Simulation summary

We ran MACE-MPA-0 (machine-learned potential) on CoFeMnNi in Pmmm, orthorhombic and found that its volume is 11.5 Å³ per atom.

When SrHfBi2Sb4 in P4/mmm (+3% biaxial strain in the (001) plane) is calculated with DFT-PBEsol, the volume is 27.8 Å³ per atom.

We ran DFT (r2SCAN) on zinc metavanadate (ZnV$_{2}$O$_{6}$) in C2/m, monoclinic (+2.4% biaxial strain in the (100) plane) (remark: doubtful: this method may have relaxed the cell to another structure than the given one) and found that its theoretical smallest direct gap is 2.801 eV.

When Pb3Zr2S7 in I4/mmm is calculated with DFT-PBEsol, the lattice constant a is 4.944 Å, the lattice constant c is 24.03 Å, the density is 5.814 g/cm³ and the mean distance to the nearest neighbour is 2.599 Å.

When As$_{3}$In$_{5}$N$_{2}$ in C2, monoclinic is calculated with DFT (r2SCAN), the density is 6.128 g/cm³, the mean distance to the nearest neighbour is 2.324 Å, the lattice constant a is 12.44 Å, the lattice constant b is 5.658 Å, the lattice constant c is 8.855 Å and the β of the conventional cell is 134.0 °.

When AlBN2 in Cm (at 12 GPa) is calculated with rev-vdW-DF2 (remark: doubtful), the hole mass (harmonic mean over directions) is 1.012 m_e.

When sodium germanate (Na$_{2}$GeO$_{3}$) in Cmc2$_{1}$, orthorhombic (at 10 GPa) is calculated with PET-MAD-S 1.6+D3(BJ) (machine-learned potential), the volume is 11.9 Å³ per atom. Measurements on Na2GeO3 (Cmc21) at ambient pressure find a volume of 13.78 Å³/atom (diffraction).

When FeGeSi in Ima2, orthorhombic (spins ferromagnetic) is calculated with DFT (r2SCAN) (remark: doubtful: it includes the strain energy of another functional's geometry), the energy of formation is 0.05 eV per atom.

We ran DFT (LDA) on Al2AsSb in P3m1 (remark: doubtful: the gap is so narrow that the bands may be inverted) and found that its hole mass (harmonic mean over directions) is 0.199 m_e.

We ran PBE+D3(BJ) on HfS$_{5}$SeZr$_{2}$ in P3m1, trigonal (+2.25% shear strain between [1-100] and [11-20]) and found that its mean distance to the nearest neighbour is 2.555 Å, its shortest distance from Hf to its first shell of neighbours is 2.535 Å and its longest distance from Hf to its first shell of neighbours is 2.555 Å.

When O$_{12}$Ta$_{5}$ in C2, monoclinic is calculated with CHGNet 0.3.0 (machine-learned potential) (remark: doubtful: it relaxed to a cell whose proportions differ from the given one's by over 8%), the lowest optical phonon at the zone centre (negative if imaginary) is 52.48 cm⁻¹.

We ran PBE+D3(BJ) on CdCs$_{2}$O$_{6}$Te$_{2}$ in R$\bar{3}$m, rhombohedral (remark: doubtful: it includes the strain energy of another functional's geometry) and found that its energy of formation is -1.16 eV per atom.

When Sc7YN8 in C2/m is calculated with DFT (r2SCAN), the hole mass (harmonic mean over directions) is 0.354 m_e.

When cubic perovskite lead metastannate in Pm$\bar{3}$m, cubic is calculated with DFT (LDA), the volume is 13.2 Å³ per atom. As measured, PbSnO3 (Fd-3m) has a volume of 15.39 Å³/atom (diffraction).

When BiPt$_{2}$ in P4/nmm, tetragonal (+1% biaxial strain in the (100) plane, other dimensions held) is calculated with PET-OMAD-S (machine-learned potential), the energy relative to the unstrained cell is 3.325 meV/atom and the mean in-plane stress, positive in tension is 2.674 GPa.

We ran PBE+D3(BJ) on InGa7Se7S in P3m1 (-1% uniaxial strain along [11-20]) and found that its hole mass (harmonic mean over directions) is 0.241 m_e, its energy relative to the unstrained cell is 0.680 meV/atom and its uniaxial stress, positive in tension is -0.842 GPa.